DFT results

| formula | space group | system | method | remark | result | experiment |
|---|---|---|---|---|---|---|
| PdPb2 | #140 | - | PBEsol+DMFT | - | theoretical band gap 0.00 eV | band gap = 0 eV (a metal, no gap) |
| ordered Cs0.8K0.2Au | #123 | (110) slab, 5.9 Å thin film | WC | - | surface energy 0.23 J/m² | - |
| VWGe4 | C2/m | - | PET-MAD-S 1.6 (machine-learned potential) | without LO-TO splitting | highest zone-center phonon 281 cm⁻¹ | - |
| NiAg2Al5 | R3m | (11-20) surface, 5.7 Å film | DFT (r2SCAN) | doubtful: the cells may differ in a second way, such as a distortion that only some of them made, so their differences needn't come from the stated change | work function 4.38 eV | - |
| RuRhAlSi | #216 | (110) slab, 8.3 Å thin film | hybrid DFT (HSE06) | doubtful: it includes the strain energy of another functional's geometry | surface energy 1.83 J/m² | - |
| CdSb6S8I4 | P-1 | - | DFT (r2SCAN) | - | lattice constant a 8.201 Å; lattice constant b 9.089 Å; lattice constant c 9.092 Å | - |
| InGeTe | #166 | - | rVV10 | - | elastic constant C44 10.97 GPa; Poisson's ratio (Hill average) 0.266 | - |
| HfTiGe | P4/nmm | neutral Hf vacancy, 24-atom cell | DFT (PBEsol) | - | density of states within about 0.4 eV of the Fermi level 0.884 states/eV per atom | - |
| ordered GaP0.125As0.875 | #146 | Si_Ga (site 2 of 4), substitution level 1/16 | DFT (r2SCAN) | - | substitution energy 1.27 eV | - |
| Ti2GeO6 | #15 | (110) slab, 7.7 Å thin film | HSEsol | - | theoretical smallest direct gap 5.378 eV | - |
| rock-salt NbC | Fm-3m | In substituting for Nb, 1 in 16 | DFT (r2SCAN) | - | lattice constant a 4.500 Å; mean distance from the doped site to its 6 nearest neighbours 2.304 Å; change in volume per atom 1.228 % | - |
| As2OSe2 | #12 | - | r2SCAN+D3(BJ) | doubtful | hole mass (harmonic mean over directions) 0.629 m_e | - |
| Ni3Al | #59 | (100) slab, 4.0 Å thin film | WC | - | density of states within about 0.2 eV of the Fermi level 1.579 states/eV per atom | - |
| BaRh6Ge4 | #187 | neutral V_Ge (9-fold site), supercell size: 33 atoms, reference: pure elements | r2SCAN+SOC | doubtful: it includes the strain energy of another functional's geometry | formation energy 4.48 eV | - |
| PdAu2In | I-4m2 | - | r2SCAN+D3(BJ) | - | volume 17.2 Å³ per atom | - |
| La3Cu4P4 | #71 | neutral O_i, supercell size: 33 atoms, reference: pure elements | r2SCAN+D3(BJ)-ATM | doubtful: it includes the strain energy of another functional's geometry | formation energy -4.23 eV | - |
| PtPd4InGe | P4/mmm | - | DFT (PBEsol) | - | volume 15.9 Å³ per atom | - |
| ordered Al2Te1.5S1.5 | #8 | - | DFT (r2SCAN) | - | energy of mixing from Al2S3 and Al2Te3 in the I41md structure -18.32 meV/atom | - |
| Pt2Al3 | #164 | Bi_Pt, substitution level 1/12 | vdW-DF3-opt1 | - | density of states within about 0.4 eV of the Fermi level 0.246 states/eV per atom | - |
| PuAs | #225 | (001) slab, 11.5 Å thin film | DFT (PBEsol) | - | mean distance to the nearest neighbour 2.847 Å; distance between the film's outermost nuclei 8.732 Å; shortest distance between two atoms 2.823 Å | - |
| TaNb6Ru7 | #12 | (110) slab, 8.5 Å thin film | DFT (r2SCAN) | - | work function 4.22 eV | - |
| MgRh6Si4 | P-6m2 | Ge substituting for Si (9-fold site), 1 in 12 | hybrid DFT (HSE06) | doubtful: it includes the strain energy of another functional's geometry | substitution energy 0.95 eV | - |
| Ti4TaMn | C2/m | - | PET-OMat-S (machine-learned potential) | - | bulk modulus 140 GPa | - |
| YSc2Pd4In | #166 | - | DFT (PBEsol) | - | volume 18.1 Å³ per atom | - |